* orthorhombic Fe2Co2PdNi3 (Pmm2, orthorhombic), sheared by +3% between the [100] and [010] axes: PBE magnetization M 1.4 μB per atom
* cubic lanthanum cobalt manganite (La2CoMnO6) (Fm-3m, cubic): PBE magnetization M 0.4 μB per atom; vs expt.: La2CoMnO6 (P21/c): saturation moment per atom 0.568 μB (powder, 5 K, vibrating-sample magnetometry at 5 T)
* tetragonal NdZn2Si2 (I4/mmm, tetragonal), at 8 GPa: PBEsol magnetization M 0.7 μB per atom
* rhombohedral CoPd (R-3m, rhombohedral): revPBE magnetization M 1.1 μB per atom; vs expt.: CoPd (alloy, Fm-3m): saturation moment per atom 1.165 μB (magnetic induction)
* tetragonal Sr2RuPbO6 (I4/m, tetragonal): LDA (VWN) magnetization M 0.2 μB per atom
* hexagonal Ni3Co3Al2 (P-6m2, hexagonal), in the Ir3Co3Al2 lattice: vdW-DF2 magnetization M 0.6 μB per atom
* monoclinic Fe2CoNi (Cm, monoclinic): WC magnetization M 1.8 μB per atom
* tetragonal Fe2Co2MnNi (P4/mmm, tetragonal), in the Fe2Co2PtNi lattice: PBEsol magnetization M 2.2 μB per atom